{"compound": "ilmenite-type ZnSiO₃", "space_group": "R-3", "system": "tungsten replacing silicon, on 1 of 8 sublattice sites", "method": "HSE06 hybrid DFT", "calculated widest gap near the Fermi level [eV]": 2.997, "calculated gap between filled and empty levels [eV]": 1.690, "net spin moment of the cell [μB]": 2, "largest spin moment on one atom [μB]": 1.550}
{"compound": "monoclinic Cu₂GeS₃", "method": "DFT-LDA", "remark": "doubtful: it includes the strain energy of another functional's geometry", "formation energy [eV/atom]": -0.37, "measured": "formation enthalpy -214 kJ/mol (by electromotive force measurements)"}
{"compound": "Zn₃PtBa", "space_group": "Cmc2₁", "method": "DFT (PBEsol)", "remark": "without LO-TO splitting", "highest zone-center phonon frequency [cm-1]": 193}
{"compound": "GaZn₂AgS₄(100) surface", "space_group": "I-42m", "system": "8.2 Å thick film", "method": "r2SCAN meta-GGA", "ionization energy [eV]": 6.33}
{"compound": "ZnRuMn₂N", "space_group": "P4/mmm", "system": "indium replacing zinc, on 1 of 8 sublattice sites", "method": "optB88-vdW", "density of states within about 0.4 eV of the Fermi level [states/eV per atom]": 0.727, "net spin moment of the cell [μB]": 0.001, "largest spin moment on one atom [μB]": 2.209}
{"compound": "Ni₃Ru₃Mo₂", "space_group": "P-6m2", "system": "platinum replacing ruthenium, on 1 of 9 sublattice sites", "method": "r2SCAN meta-GGA", "density of states within about 0.4 eV of the Fermi level [states/eV per atom]": 0.786}
{"compound": "Be₂MgN₂", "space_group": "P-3m1", "method": "r2SCAN+D3(BJ)-ATM", "calculated band gap [eV]": 4.82}
{"compound": "Fe3Pt", "space_group": "I4/mmm", "system": "(100) surface, 3.7 Å film", "method": "HISS", "remark": "doubtful: the run may have ended in a false, metastable or unconverged electronic or spin state", "net magnetic moment [μB/atom]": 2.56}
{"compound": "Zr4CoPt", "space_group": "P4/mcc", "method": "EAM (force field)", "remark": "without LO-TO splitting", "highest zone-center phonon frequency [cm-1]": 251}
{"compound": "PtSn₂TiSe₈", "space_group": "P3m1", "system": "tantalum replacing tin (site 1 of 2), on 1 of 6 sublattice sites", "method": "TM", "remark": "doubtful: it includes the strain energy of another functional's geometry", "substitution energy [eV]": -0.73}
{"compound": "La4In3", "space_group": "R-3", "system": "(10-10) surface, 8.4 Å film", "method": "r2SCAN+SOC", "density of states within about 0.2 eV of the Fermi level [states/eV per atom]": 0.875}
{"compound": "Cu₂NiTi", "system": "(010) film, ca. 8 Å thick, in the ordered crystal's own setting", "method": "r2SCAN meta-GGA", "density of states within about 0.2 eV of the Fermi level [states/eV per atom]": 0.698}
{"compound": "LaBaO", "space_group": "P4/nmm", "system": "carbon replacing oxygen, on 1 of 8 sublattice sites", "method": "r2SCAN+rVV10", "density of states within about 0.4 eV of the Fermi level [states/eV per atom]": 1.005}
{"compound": "CoMg", "space_group": "Fd-3m", "method": "HISS", "density of states within about 0.4 eV of the Fermi level [states/eV per atom]": 0.375, "spin polarisation near the Fermi level [%]": -21.17, "largest spin moment on one atom [μB]": 2.079}
{"compound": "TiMn₂S₄(010) surface", "space_group": "Cm", "system": "4.8 Å thick film", "method": "r2SCAN meta-GGA", "remark": "doubtful", "ionization energy [eV]": 5.57}
{"compound": "Ga₃YAs₄", "space_group": "Pmm2", "method": "DFT (PBEsol)", "volume [Å³/atom]": 25.2}
{"compound": "ZrI₂Cl", "space_group": "Ama2", "system": "tantalum replacing zirconium, on 1 of 8 sublattice sites", "method": "r2SCAN+SOC", "remark": "doubtful: it includes the strain energy of another functional's geometry", "substitution energy [eV]": 2.95}
{"compound": "MnCu₆O₈", "space_group": "I4/mmm", "system": "aluminum replacing copper, on 1 of 12 sublattice sites", "method": "r2SCAN meta-GGA", "substitution energy [eV]": -4.30}
{"compound": "LiP", "space_group": "P21/c", "system": "(010) surface, 9.8 Å film", "method": "r2SCAN meta-GGA", "mean distance to the nearest neighbour [Å]": 2.353, "distance between the film's outermost nuclei [Å]": 8.680, "shortest distance between two atoms [Å]": 2.094}
{"compound": "NaCsPH(11-20) surface", "space_group": "P3m1", "system": "15.2 Å thick film", "method": "rMS-RPBEl", "remark": "doubtful: it includes the strain energy of another functional's geometry", "surface energy [J/m2]": 0.25}
{"compound": "Ni₄PdPt₄Fe₃", "space_group": "Pm", "system": "neutral nickel vacancy defect (next to 4 Fe, 2 Ni, 2 Pd and 4 Pt), 24-atom cell, μi = μi(pure element)", "method": "r2SCAN meta-GGA", "formation energy [eV]": 1.38}
{"compound": "In₃AlBa₆O₁₂", "space_group": "Amm2", "method": "r2SCANh", "calculated band gap [eV]": 2.02}
{"compound": "Pd₂Ta", "space_group": "Immm", "system": "gallium replacing palladium, on 1 of 18 sublattice sites", "method": "r2SCAN meta-GGA", "density of states within about 0.4 eV of the Fermi level [states/eV per atom]": 0.524}
{"compound": "InCdLiSe₃", "space_group": "Cm", "method": "SCAN+rVV10", "calculated widest gap near the Fermi level [eV]": 1.445, "calculated gap between filled and empty levels [eV]": 1.445}